DFT results

We ran r2SCAN on lithium orthothiosilicate (Li₄SiS₄) (P4₂/nmc) and found that its atomic volume is 19.3 Å³ per atom.

When mixed-valence perovskite AuCsBr₃ is calculated with r2SCAN, the atomic volume is 34.9 Å³ per atom.

When ZnCdTe₂ (R3m) is calculated with r2SCAN+rVV10, the atomic volume is 31.3 Å³ per atom.

When NOCl₂ (P2₁) is calculated with r2SCAN+D4, the atomic volume is 22.1 Å³ per atom.

We ran r2SCAN+rVV10 on TlNa₄F₅ (R3̄m) and found that its atomic volume is 13.5 Å³ per atom.

As measured, BiVO4 (Pbcn) has a volume of 13.46 Å³/atom (diffraction). We ran PBE on bismuth vanadate (BiVO₄) (Cmcm) and found that its atomic volume is 12.2 Å³ per atom.

When FeCoLiF₆ (P4₂nm) is calculated with r2SCAN+U, the atomic volume is 11.1 Å³ per atom.

We ran r2SCAN+rVV10 on SrBaP₂Se₆ (P2₁) and found that its atomic volume is 27.7 Å³ per atom.